compound & space group & case & functional & remark & result & lab value \\
\hline
NaGa$_{4}$ & I4/mmm, tetragonal & -1.2% biaxial strain parallel to (001) & DFT (PBEsol) & without LO-TO splitting & highest zone-center phonon 253 cm⁻¹ & - \\
HfZrO$_{4}$ & I4$_{1}$/a, tetragonal & +1% [001] uniaxial strain & DFT (PBE) & - & energy relative to the unstrained cell 0.770 meV/atom; uniaxial stress, positive in tension 2.398 GPa & - \\
YIr & Pm-3m, cubic & keeping the LuIr lattice & SevenNet-0 (machine-learned potential) & - & bulk modulus 178 GPa & - \\
Cs$_{6}$NiCdO$_{2}$ & P-6m2, hexagonal & -1% biaxial strain parallel to (10-10) & DFT (PBE) & - & lattice constant c 7.221 Å; density 3.773 g/cm³; mean distance to the nearest neighbour 3.110 Å; shortest distance from Cs to its first shell of neighbours 2.833 Å; longest distance from Cs to its first shell of neighbours 2.865 Å; strain normal to the (10-10) plane 0.777 % & - \\
Zn$_{6}$S$_{5}$Te & Cm, monoclinic & +2% [100] uniaxial strain & DFT (PBE) & - & electron effective mass 0.15 electron masses & - \\
AuIn4 & I4/mmm & - & DFT (PBEsol) & - & density of states within about 0.2 eV of the Fermi level 0.403 states/eV per atom & - \\
In$_{2}$B$_{2}$P$_{3}$As & Pmm2, orthorhombic & - & DFT (PBEsol) & - & volume 18 Å³ per atom & - \\
gamma-TiCu & - & at 15 gigapascals & PET-MAD-S 1.6 (machine-learned potential) & - & volume 13 Å³ per atom & TiCu (P4/nmm) at ambient pressure: volume 14.22 Å³/atom (diffraction) \\
Sr$_{2}$NbTiO$_{6}$ & P4/mmm, tetragonal & - & LAK & doubtful: it includes the strain energy of another functional's geometry & formation energy -3.3 eV per atom & - \\
IrCo$_{2}$Al & P4/mmm, tetragonal & - & DFT (PBEsol) & without LO-TO splitting & highest zone-center phonon 313 cm⁻¹ & - \\
HfTa$_{2}$NbC$_{4}$ & Cm, monoclinic & - & PET-MAD-S 1.6 (machine-learned potential) & without LO-TO splitting & highest zone-center phonon 649 cm⁻¹ & - \\
Sn$_{2}$Zn$_{3}$O$_{5}$ & Imm2, orthorhombic & - & SevenNet-l3i5 (machine-learned potential) & without LO-TO splitting & highest zone-center phonon 510 cm⁻¹ & - \\
TiCoNiSi3 & R3m & -2% biaxial strain in the (0001) plane & PET-OMat-S (machine-learned potential) & - & energy relative to the unstrained cell 10.29 meV/atom; mean in-plane stress, positive in tension -6.174 GPa & - \\
Ba$_{2}$SrHf$_{3}$O$_{9}$ & P-3m1, trigonal & - & SevenNet-l3i5 (machine-learned potential) & - & elastic constant C44 105.7 GPa; Poisson's ratio (Hill average) 0.247; longitudinal speed of sound in a polycrystal 6.058 km/s; transverse speed of sound in a polycrystal 3.509 km/s; elastic Debye temperature 474.1 K & - \\
cubic double perovskite Ba$_{2}$YNbO$_{6}$ & - & +0.5% biaxial strain parallel to (111) & DFT (r2SCAN) & - & volume 15 Å³ per atom & unstrained Ba2YNbO6 (Fm-3m): volume 14.99 Å³/atom (diffraction) \\
CuGeO2 & C2/m & at 3 GPa & rev-vdW-DF2 & - & volume 11 Å³ per atom & - \\
W$_{2}$IrCo$_{5}$ & Amm2, orthorhombic & keeping the Ta$_{2}$IrCo$_{5}$ lattice & DFT (LDA) & - & magnetic moment 0.1 μB per atom & - \\
MnCoNi$_{6}$ & P4/mmm, tetragonal & - & SevenNet-0 (machine-learned potential) & - & bulk modulus 184 GPa & - \\
CoPtSi$_{2}$ & Pm, monoclinic & at 12 gigapascals & WC & - & density of states within about 0.4 eV of the Fermi level 0.233 states/eV per atom & - \\
PdNiGeSi & Pmn2$_{1}$, orthorhombic & sheared by +0.75% between the [100] and [010] axes & DFT (PBE) & - & mean distance to the nearest neighbour 2.391 Å; shortest distance from Si to its first shell of neighbours 2.352 Å; longest distance from Si to its first shell of neighbours 2.835 Å & - \\
AlN & - & -0.75% biaxial strain parallel to (0001) & PBE+D4 & - & computed smallest direct gap 4.451 eV & unstrained AlN (P63mc): band gap 5.9 eV \\
SnGeSi$_{4}$N$_{8}$ & Pm, monoclinic & -2% biaxial strain parallel to (001) & GFN1-xTB (tight binding) & doubtful & hole mass (harmonic mean over directions) 2.581 m_e & - \\
B2 RuGa & Pm-3m & - & DFT (r2SCAN) & - & density of states within about 0.2 eV of the Fermi level 0.855 states/eV per atom; mean Fermi velocity 4.965 10⁵ m/s; shear modulus (Hill average) 99.86 GPa; Young's modulus (Hill average) 260.8 GPa; elastic constant C11 322.4 GPa; elastic constant C12 174.3 GPa & - \\
WSe$_{2}$ & P4$_{2}$/mnm, tetragonal & - & PET-OMAD-S (machine-learned potential) & without LO-TO splitting & highest zone-center phonon 303 cm⁻¹ & WSe2 (P63/mmc): highest zone-centre phonon 310 cm⁻¹ (resonant Raman scattering) \\